First-principles data

Calculations on orthorhombic SrCaPd2Au8 [Imm2] with BEEF-vdW yield a density of states within about 0.4 eV of the Fermi energy of 0.301 states/eV per atom and an energy relative to the composition-weighted average of SrPdAu4 and CaPdAu4 in their P-6m2 forms of -1.007 meV per atom.
With PET-OMat-S (machine-learned potential), we obtain for hexagonal TiCoGe [P-62m] (-3.6% uniaxial strain along [11-20]) (remark: without LO-TO splitting) a highest-frequency Γ mode without LO–TO splitting of 316 cm-1.
Calculations on orthorhombic Ti3N [Cmmm] with r²SCAN+D3(BJ)-ATM yield a density of states within about 0.2 eV of the Fermi energy of 0.571 states/eV per atom, a mean carrier speed at the Fermi energy of 3.067 10⁵ m/s, an orientationally averaged unscreened plasma frequency of 3.637 eV and a direction-averaged ρλ of 14.10 10⁻¹⁶ Ω m².
Calculations on La3SbBiAs [C2/c] with DFT-PBEsol yield a density of states within about 0.4 eV of the Fermi energy of 0.219 states/eV per atom, a maximum phonon frequency at Γ (simulation cell) of 148.7 cm-1 and an energy relative to the composition-weighted average of La3SbAs2 and La3SbBi2 in their Immm forms of 14.82 meV per atom.
Calculations on tetragonal Cs2Ca2SbBi [P4mm] with DFT-HSE06 (remark: without LO-TO splitting) yield a highest-frequency Γ mode without LO–TO splitting of 187 cm-1.
With r²SCAN+D3(BJ)-ATM, we obtain for tetragonal dimagnesium silicate [I-42d] (at 6 GPa) a static k value of 8. Experimentally, Mg2SiO4 (forsterite, Pnma) at ambient pressure has a static permittivity of 6.22 (298 K).
Calculations on tetragonal Cu2PS4 [I-42m] with DFT-HSE06 (remark: doubtful: it relaxed to a cell whose proportions differ from the given one's by over 8%) yield a formation energy from the elements of -0.3 eV atom⁻¹.
Calculations on rhombohedral Hf2V3Co [R-3m] with DFT-PBEsol yield an elastic stiffness coefficient c33 of 254.2 GPa, an elastic stiffness coefficient c44 of 75.13 GPa, an isotropic Poisson ratio (VRH) of 0.341, a polycrystalline longitudinal elastic wave velocity v_l of 5.005 km/s, a polycrystalline transverse sound velocity of 2.457 km/s and an elastic-constant Debye temperature T_D of 332.5 K.
With DFT-PBEsol, we obtain for NaCO3 [R-3c] a formation energy from the elements of -1.4 eV atom⁻¹.
With PET-MAD-S 1.6 (machine-learned potential), we obtain for monoclinic LuSc3Hf2C4 [C2] a formation energy from the elements of -0.7 eV atom⁻¹.
With PET-OMAD-S (machine-learned potential), we obtain for Sr3SSe2 [Immm] a formation energy from the elements of -2.1 eV atom⁻¹.
Calculations on NiAs-type aluminium arsenide (+2.4% biaxial strain in the (0001) plane, other dimensions held) with DFT-HSE06 yield a lowest zone-center optical phonon frequency (negative if imaginary) of 129.4 cm-1.
With DFT-HSE06, we obtain for monoclinic Al4TiO8 [C2/m] a mean nearest-neighbour (NN) distance of aluminum for a coordination number of 4 of 1.826 Å.
With DFT-r2SCAN, we obtain for MgZnSe2 [R-3m] (-1.2% biaxial strain in the (10-10) plane) a lattice constant c of 18.45 Å, a mass density of 5.313 g/cm³, a ⟨d_NN⟩ of 2.651 Å, a shortest Zn nearest-neighbour distance of 2.630 Å, a longest center-to-vertex distance in the Zn coordination polyhedron of 2.716 Å and an out-of-plane strain ε_⊥ for the (10-10) orientation of 0.974 %.
Calculations on triclinic I8BrCl3 [P1] with HSE06+D3(BJ) yield a calculated E_g of 2.4 eV.
Calculations on monoclinic Ca4LaB3O10 [Cm] (at 7.5 GPa) with GW (G0W0@HSE06) yield a calculated E_g of 7.3 eV.
With PET-MAD-S 1.6 (machine-learned potential), we obtain for ZnAl2HfN4 [I-42m] an elastic stiffness coefficient c44 of 115.2 GPa, an isotropic Poisson ratio (VRH) of 0.295, a polycrystalline longitudinal elastic wave velocity v_l of 6.844 km/s, a polycrystalline transverse sound velocity of 3.690 km/s and an elastic-constant Debye temperature T_D of 538.5 K.
Calculations on monoclinic Sc6InBi2S3 [C2/m] with vdW-DF3-opt2 yield a density of states within about 0.4 eV of the Fermi energy of 0.637 states/eV per atom.
Calculations on orthorhombic Nb2Pd3 [Immm] (+1.5% uniaxial strain along [010]) with WC yield a calculated E_g of 0.0 eV.
Calculations on monoclinic Y6Sb3TeSe2 [C2/m] with DFT-r2SCAN yield a mean nearest-neighbour (NN) distance of tellurium for a coordination number of 6 of 3.111 Å and a mean nearest-neighbour (NN) distance of selenium for a coordination number of 6 of 2.993 Å.
Calculations on orthorhombic GaAlB2N4 [Amm2] (-2.25% biaxial strain in the (001) plane) with PBEsol on HSE06 bands with spin–orbit coupling yield a direction-averaged μ_e at 300 K of 318.6 cm2/V·s, a mean mobility of electrons parallel to the strained plane at T = 300 K of 203.8 cm2/V·s, an electron mobility μ_e normal to the strain plane at 300 K of 548.3 cm2/V·s, a Tr(μ_h)/3 at T = 300 K of 152.2 cm2/V·s, an in-plane averaged hole mobility μ_h (strained plane, T = 300 K) of 176.9 cm2/V·s and a μ_p normal to the strained plane at 300 K of 102.9 cm2/V·s.
With DFT-r2SCAN, we obtain for monoclinic ZrTiTa4Mo6 [C2/m] (at 5 GPa) a lowest zone-center optical phonon frequency (negative if imaginary) of 109.2 cm-1.
Calculations on HfZr3Cl8 [R3m] with rev-vdW-DF2 (remark: doubtful: it includes the strain energy of another functional's geometry) yield a formation energy from the elements of -1.9 eV atom⁻¹.
With PET-OMat-S (machine-learned potential), we obtain for cubic Cu3SbS4 [P-43m] (-1.2% uniaxial strain along [111]) a volume of 20 Å³ per atom. When unstrained Cu3SbS4 (I-42m) is measured, the volume is 19.55 Å³/atom (diffraction).